triclinic Ni₇RhAs₇Se₈S [P1], (100) slab | the study of adsorption in BEEF-vdW (on RPBE's structures) | spread of the adsorption energy of H over BEEF-vdW's ensemble: 0.13 eV | spread of the adsorption energy of S over BEEF-vdW's ensemble: 0.11 eV | spread of the adsorption energy of H less that of S over BEEF-vdW's ensemble: 0.14 eV
tetragonal Mg₃Si₂ [P4/mbm], (301) slab | r2SCAN | work function: 4.0 eV
orthorhombic CdInAsTe [Pmc2₁] | HSE06 | calculated band gap: 0.6 eV
hexagonal Sc₂Zr₃Si₃ [P6₃/mcm] | r2SCAN | calculated band gap: 0.0 eV
Yb4SiTe2 [I-42d] | r2SCAN | magnetic moment: 0.0 μB/atom
trigonal LiBaCuF₆ [P312] | r²SCAN+U | bulk modulus: 56 GPa
CsCl-type LaZn [Pm-3m] | r2SCAN | volume: 26 Å³/atom [observed: volume = 26.37 Å³/atom (diffraction)]
monoclinic Y₄Pt₉Al₂₄ [C2/m], (001) slab | the study of adsorption in HSE06 (starting from r²SCAN's structures) | adsorption energy of CO by HSE06: -0.63 eV
trigonal CuZn₃₆Se₃₆ [P3m1] | r2SCAN | formation energy: -0.8 eV/atom
orthorhombic GaSiAs [Imm2] | r2SCAN | magnetic moment: 0.0 μB/atom
orthorhombic HfFeCo [Imma] | r2SCAN | root-mean-square Fermi velocity: 3.45 10⁵ m/s | plasma frequency along a: 3.51 eV | plasma frequency along b: 3.74 eV | plasma frequency along c: 3.79 eV
cubic Y₄Ir₂N [Fd-3m] | r2SCAN | magnetic moment: 0.0 μB/atom
Nb5Si2N8 [P-6m2] | r2SCAN | calculated band gap: 0.0 eV
rhombohedral Na₂SiTeO₆ [R3] | r²SCAN+rVV10 | magnetic moment: 0.0 μB/atom
BaB2C5 [C2] | r²SCAN+rVV10 | volume: 13 Å³/atom
CaFe15InSi15O48 [P1] | r²SCAN+U | density: 4.08 g/cm³ | energy above competing phases: 25 meV/atom
orthorhombic calcium yttrium aluminate [Pnma] | r2SCAN | shear modulus: 66 GPa | Young's modulus: 170 GPa
tetragonal MgPt₄Ga [I4/mmm], (114) slab | r2SCAN | surface energy: 1.5 J/m2
rhombohedral CuNb₃F₁₈ [R-3], (0001) slab | HSE06, as a correction to r²SCAN+rVV10 | ionisation energy by HSE06: 11.87 eV | electron affinity by HSE06 at the most stable face: 8.18 eV
trigonal Ta₂Zn₂N [P-3m1] | r2SCAN | formation energy: -0.5 eV/atom
corundum-type gallia, V_{Ga} defect | the study of a defect (r²SCAN+rVV10, against HSE06's band edges, with one trapped carrier's self-interaction removed) | defect's formation energy in mid-gap, under the growth that favours it: 4.57 eV
orthorhombic Pt₃AsTe₂ [Cmcm] | r2SCAN | formation energy: -0.2 eV/atom
monoclinic Ti₈TaW₁₁N₂₀ [Pm] | r2SCAN | shear modulus: 260 GPa | Young's modulus: 629 GPa
triclinic Cr₉Si₂O₁₅(CH₃)₂(BO₃) [P-1] | r²SCAN+U+rVV10 | density: 3.23 g/cm³ | energy above competing phases: 55 meV/atom